Computed values

At the DFT-PBEsol level, a substitutional Pb impurity at the As site in Ba3LaAs2 in C2/m (1 in 10) shows a substitution energy E_sub of 1.35 eV.

According to DFT-PBEsol, ordered Al1.5In4.5S7 in Pm (remark: doubtful: the cell and its end members may not have kept one structure) has an E_mix (ref. In6S7 and Al6S7, both P21/m) of 10.83 meV/atom.

According to SCAN, a (001)-oriented surface of Cd2P3Cl in C2/c (11.3 Å film) (remark: doubtful: it includes the strain energy of another functional's geometry) has a surface energy of 0.81 J m⁻².

According to DFT-PBE, a film with its surfaces parallel to the (010) planes of IrNiSi2 (about 12 Å thick (on the ordered crystal's own axes), with Pt for the outermost Ir) has a workfunction of 4.63 eV.

At the PBE+D3(BJ) level, a 2D sheet of Hf3SSe5 in Cm (1 layer) shows an electron affinity (EA) of 4.96 eV.

According to DFT-PBEsol, a (100)-oriented surface of W3GeSi5 in Fmm2 (4.6 Å film) has a mean nearest-neighbor separation of 2.545 Å, a separation of the film's two opposite outermost atomic planes of 3.100 Å and a shortest interatomic distance of 2.519 Å.

According to DFT-r2SCAN, a neutral native C interstitial in TaNb3V2C6 in C2/m (36-atom cell) has a D(E) averaged from about 0.4 eV below to about 0.4 eV above EF of 0.393 states/eV per atom.

According to WC, pyrite-type PdSe2 has a D(E) averaged from about 0.4 eV below to about 0.4 eV above EF of 0.567 states/eV per atom.

According to DFT-r2SCAN, a (11-20)-oriented surface of CrMoCN in P-6m2 (5.5 Å film) (remark: doubtful) has a workfunction of 4.16 eV.

According to PET-OMat-S (machine-learned potential), a neutral Si vacancy (site 2 of 5) in ordered Sn0.125Si0.875 in Cmm2 (24-atom cell, Sn-rich) has a formation energy of 2.28 eV.

According to DFT-PBEsol, the (100) surface of CoAl6 in C2/m (8.6 Å film) has a D(E) averaged from about 0.2 eV below to about 0.2 eV above EF of 0.471 states/eV per atom.

According to DFT-PBE, a (110)-oriented surface of Heusler Co2FeSi (7.8 Å film) has a workfunction of 4.83 eV.

According to DFT-PBEsol, a substitutional Cl impurity at the O site (site 2 of 3) in RhIr3O8 in Cmmm (1 in 16) has a substitution energy E_sub of 2.89 eV.

According to DFT-PBE, a (11-20)-oriented surface of hexagonal delafossite CuScO2 (8.0 Å film) (remark: doubtful: it includes the strain energy of another functional's geometry) has a surface energy of 1.03 J m⁻².

At the DFT-PBE level, 2H-MoTe2 (remark: doubtful: it includes the strain energy of another functional's geometry) shows a ΔHf of -0.28 eV atom⁻¹. Experiment gives MoTe2 (P21/m) a formation enthalpy of -84 kJ/mol (powder, 298.15 K, quoted from O'Hare and Hope).

At the revPBE+D3 level, a sheet of BiSbTe3 in R3m (2 layers) shows an electron affinity (EA) of 4.28 eV.